First-principles data

PET-OMat-S (machine-learned potential) predicts that tetragonal Ti₂Ge (space group I4/mmm, tetragonal) has a mean atomic volume of 16.3 Å³/atom.
DFT (LDA) predicts that YSc3BiTe3 (space group Amm2) has a mean atomic volume of 25.2 Å³/atom.
PET-OMat-S (machine-learned potential) gives cubic Cs₂UI₆ (space group Fm3̄m, cubic) a ν (Hill average) of 0.248, a longitudinal sound velocity vl (polycrystalline) of 1.670 km/s, a transverse acoustic velocity vT in polycrystalline form of 0.967 km/s and a Debye temperature from elastic constants of 86.23 K.
HSEsol predicts that the (110) facet of tetragonal MgY₅Sc₄ (space group P4/mmm, tetragonal) (film thickness 9.7 Å) has a calculated E_gap of 0.00 eV.
DFT (PBEsol) gives triclinic HgAl₂Te₂Se₂ (space group P1, triclinic) (remark: doubtful) a directionally averaged hole effective mass (harmonic mean) of 0.777 m_e.
DFT (LDA) gives the (100) facet of tetragonal BaYBi (space group I4/mmm, tetragonal) (film thickness 9.8 Å) (remark: doubtful: it includes the strain energy of another functional's geometry) a surface energy per unit area of 0.91 J m⁻².
DFT (r2SCAN) gives the (001) facet of orthorhombic Mg₂YAu (space group Cmcm, orthorhombic) (film thickness 12.0 Å) an average distance from each atom to its closest neighbor of 2.811 Å, a geometric slab thickness excluding atomic radii of 11.03 Å and a shortest interatomic contact of 2.720 Å.
rVV10 predicts that a sheet of FeTa2S6 (space group C2/m) (1 layer) has a calculated E_gap of 0.00 eV.
HSE12 predicts that the (010) facet of monoclinic Cs₂BaCd₂Te₄ (space group C2/m, monoclinic) (film thickness 7.1 Å) has an E_vac − E_VBM of 3.81 eV.
HISS predicts that the (010) surface of K2Li3Br5 (space group C2/m) (8.4 Å film) has a calculated E_gap of 5.85 eV.
PBEsol0 predicts that neutral O at an interstitial site (Oᵢ) in tetragonal ThP₂S₆ (space group P4₂/m, tetragonal) (36-atom supercell) has a calculated largest gap near EF of 4.267 eV and a calculated energy separation between the highest filled and lowest empty states of 4.267 eV.
mBEEF predicts that the (100) facet of tetragonal CaMnSb₂ (space group P4/nmm, tetragonal) (film thickness 8.6 Å) (remark: not the ground state) has a net magnetic moment μ of 0.81 μ_B/atom.
DFT (r2SCAN) gives Se substituting for S in Ti5As2S (space group Pbam) (1 in 4) a N(E) within ~0.4 eV of EF of 0.694 states/eV per atom.
r²SCAN+rVV10 gives the (11-20) surface of CoNiCu3 (space group R3m) (3.7 Å film) a workfunction of 4.47 eV.
sX-LDA gives tetragonal YBiSe (space group P4/nmm, tetragonal) (remark: doubtful: the k-mesh, or the interpolation on it, may be too coarse) a N(E) within ~0.4 eV of EF of 0.102 states/eV per atom.
r²SCAN+D3(BJ)-ATM+SOC predicts that Zn-site Cd (Cd_Zn) (next to 2 Ge and 1 Zn) in orthorhombic La₂Zn₃Ge (space group Pmm2, orthorhombic) (sublattice concentration 1/12) (remark: doubtful: it includes the strain energy of another functional's geometry) has a substitutional energy of 0.31 eV.
SevenNet-l3i5 (machine-learned potential) gives a neutral Se-on-Zr antisite defect (Se_Zr) in trigonal Hf₂ZrSe₂Te₄ (space group P3m1, trigonal) (36-atom simulation cell, with respect to the elemental phases) (remark: doubtful: it includes the strain energy of another functional's geometry) a formation energy E_f of 3.97 eV.
DFT (r2SCAN) gives epsilon-Cu₃Sn (space group Pmmn, orthorhombic) a lattice parameter a of 4.287 Å, a unit-cell parameter b of 5.484 Å, a unit-cell edge length c of 4.787 Å, a calculated density of 9.129 g cm⁻³, an average distance from each atom to its closest neighbor of 2.612 Å and a mean separation ⟨d⟩ between copper and its 12 closest neighbors of 2.705 Å. As measured, it has a = 4.32, b = 5.49, c = 4.74 Å (diffraction, on the paper's own axes) and a density of 8.9 g/cm³ (orthorhombic Cu3Ti type).
PBE0 predicts that rhombohedral Cd₄Zn₄SeO₇ (space group R3m, rhombohedral) (distant pair) has a calculated largest gap near EF of 1.168 eV and a calculated energy separation between the highest filled and lowest empty states of 1.168 eV.
PET-MAD-S 1.6 (machine-learned potential) predicts that tetragonal GeScGaTe₄ (space group I4̄, tetragonal) has a mean atomic volume of 35.3 Å³/atom.
hybrid DFT (HSE06) predicts that the (110) surface of CdHgSeTe (space group Pmc21) (7.7 Å film) has a surface energy per unit area of 0.16 J m⁻².
DFT (PBEsol) predicts that tetragonal ZrPd₂Cu (space group I4/mmm, tetragonal) has a compression modulus of 180 GPa.
DFT (PBEsol) predicts that Rh substituting for Ti (8-fold site) in Ti5Sn3 (space group P63/mcm) (1 in 20) has a N(E) within ~0.4 eV of EF of 0.966 states/eV per atom.
vdW-DF2 gives the (001) facet of monoclinic Ta₂Nb₉ (space group C2/m, monoclinic) (film thickness 18.6 Å) a N(E) within ~0.2 eV of EF of 1.389 states/eV per atom.
DFT (r2SCAN) gives Sn-site Pb (Pb_Sn) in rhombohedral VSnO₂ (space group R3̄m, rhombohedral) (x_Pb = 14.3%) a lattice parameter a of 3.088 Å, a unit-cell edge length c of 19.91 Å, an avg. dopant–NN distance (2 neighbors) of 2.421 Å and a volumetric strain based on volume per atom of 1.408 %.
DFT (r2SCAN) predicts that P substituting for C (next to 6 Ti) in Zr2WTi2C5 (space group R-3m) (1 in 20) has a N(E) within ~0.4 eV of EF of 0.242 states/eV per atom.
DFT (PBEsol) gives Sb-site Pb (Pb_Sb) in rhombohedral BaRh₂Sb (space group R3̄m, rhombohedral) (sublattice concentration 1/8) a N(E) within ~0.4 eV of EF of 0.514 states/eV per atom.
hybrid DFT (HSE06) predicts that Ge substituting for C in AcCN2F (space group P21/m) (1 in 6) has a substitutional energy of 3.54 eV.
DFT (r2SCAN) predicts that the neutral Ga self-interstitial (Gaᵢ) in rhombohedral Ga₃Al₄P₂As₅ (space group R3m, rhombohedral) (56-atom supercell) has a greatest distance moved by any host atom of 0.198 Å.
SevenNet-l3i5 (machine-learned potential) predicts that Ge substituting for As in InGa4P3As2 (space group I-4m2) (1 in 6) has a substitutional energy of 0.76 eV.
hybrid DFT (HSE06) predicts that orthorhombic Lu₂ZrTiO₇ (space group Imma, orthorhombic) has a median energy of optical transitions of 9.607 eV.
BEEF-vdW gives Zn-site Ag (Ag_Zn) in hexagonal Ti₂TaZn₆ (space group P6/mmm, hexagonal) (sublattice concentration 1/18) a N(E) within ~0.4 eV of EF of 0.744 states/eV per atom.